Computed values

Calculations on orthorhombic SRO (+1.2% biaxial strain in the (100) plane) with PET-OMat-S (machine-learned potential) yield a volume of 13 Å³ per atom. In the lab, unstrained SrRuO3 (Pnma) shows a volume of 12.08 Å³/atom (diffraction). With PBE+D3(BJ), we obtain for sodium bismuth sulfide (#123) a volume of 22 Å³ per atom. With PET-OMat-S+D3(BJ) (machine-learned potential), we obtain for rock-salt ScN (Fm-3m) a volume of 11 Å³ per atom. Experiment gives it a volume of 11.46 Å³/atom (diffraction). Calculations on FeNiP2Br2 (Pm) (at 6 GPa) with PBEsol yield a volume of 16 Å³ per atom. With PBE, we obtain for GaYN2 (P-4m2) a volume of 15 Å³ per atom. Calculations on intermetallic CsGa7 (#166) (-1.5% uniaxial strain along [1-100]) with PET-OMAD-S (machine-learned potential) yield a volume of 22 Å³ per atom. Measurements on unstrained CsGa7 (R-3m) find a volume of 22.97 Å³/atom (diffraction). With PBE+SOC, we obtain for NiAs-type BaO (P63/mmc) a volume of 21 Å³ per atom. Calculations on Ge2SSe (Pmn21) with rev-vdW-DF2 yield a volume of 22 Å³ per atom. With SevenNet-l3i5 (machine-learned potential), we obtain for the yttrium aluminum silicide YAl2Si2 (#164) a volume of 20 Å³ per atom. In the lab, it shows a volume of 20.06 Å³/atom (diffraction). Calculations on Al3As2Sb (#119) (+1.5% uniaxial strain along [001]) with r2SCAN yield a volume of 25 Å³ per atom. With LDA, we obtain for Sb6C5O5 (Cm) a volume of 14 Å³ per atom. Calculations on CdSn2GeO4 (#8) (at 4.5 GPa) with rev-vdW-DF2 yield a volume of 15 Å³ per atom. With PW91, we obtain for 4H-germanium (#194) a volume of 24 Å³ per atom. Experiment gives Ge (Fd-3m) a volume of 22.63 Å³/atom (298 K, diffraction). Calculations on the ruthenium silicide Ru2Si (#194) (at 3 GPa) with PET-OMat-S (machine-learned potential) yield a volume of 13 Å³ per atom. Calculations on B2 RuSc (Pm-3m) with PBEsol yield a volume of 16 Å³ per atom. Experiment gives RuSc (Pm-3m) a volume of 16.43 Å³/atom (diffraction). With optB88-vdW, we obtain for Al2SeS (#160) (at 6 GPa) a volume of 21 Å³ per atom. Calculations on wurtzite ZnS (P63mc) with Stillinger-Weber (force field) yield a volume of 20 Å³ per atom. Experimentally, it has a volume of 19.81 Å³/atom (diffraction). With PBEsol, we obtain for LiAuF6 (R-3) (+0.8% biaxial strain in the (0001) plane) a volume of 13 Å³ per atom. Calculations on Ga4Sb3Bi (P-4m2) with PBE yield a volume of 31 Å³ per atom. Calculations on the hafnium chromium nitride HfCrN2 (#187) with PBEsol yield a volume of 10 Å³ per atom. Calculations on Na3NbS4 (P-43m) with PBEsol yield a volume of 40 Å³ per atom. Calculations on the vanadium tantalum germanide VTaGe4 (#26) with SevenNet-0 (machine-learned potential) yield a volume of 16 Å³ per atom. Calculations on Ag3Cu4Al5 (Cmm2) (at 20 GPa) with PET-OMat-S (machine-learned potential) yield a volume of 13 Å³ per atom. With PBEsol, we obtain for BaPbRu2O6 (I-42m) a volume of 12 Å³ per atom. Calculations on Sc2HfSiO7 (Cm) with MACE-MPA-0+D3(BJ) (machine-learned potential) yield a volume of 13 Å³ per atom. With LDA, we obtain for Mg2PCl (#187) a volume of 23 Å³ per atom. Calculations on SnSi4Ge5 (#8) (-3% uniaxial strain along [001]) with SevenNet-0 (machine-learned potential) yield a volume of 23 Å³ per atom. With PBE, we obtain for PtCoSi4 (R-3m) a volume of 15 Å³ per atom. Calculations on Hf2Zr4CB5 (#156) with PBEsol yield a volume of 14 Å³ per atom. Calculations on yttrium scandate (#221) with PET-OMat-S (machine-learned potential) yield a volume of 13 Å³ per atom. With PBEsol, we obtain for In3PAsSb (#8) (+1.2% biaxial strain in the (100) plane) a volume of 29 Å³ per atom. With MACE-MPA-0+D3(BJ) (machine-learned potential), we obtain for BiSb3SeTe5 (#8) (-1.2% biaxial strain in the (100) plane) a volume of 31 Å³ per atom.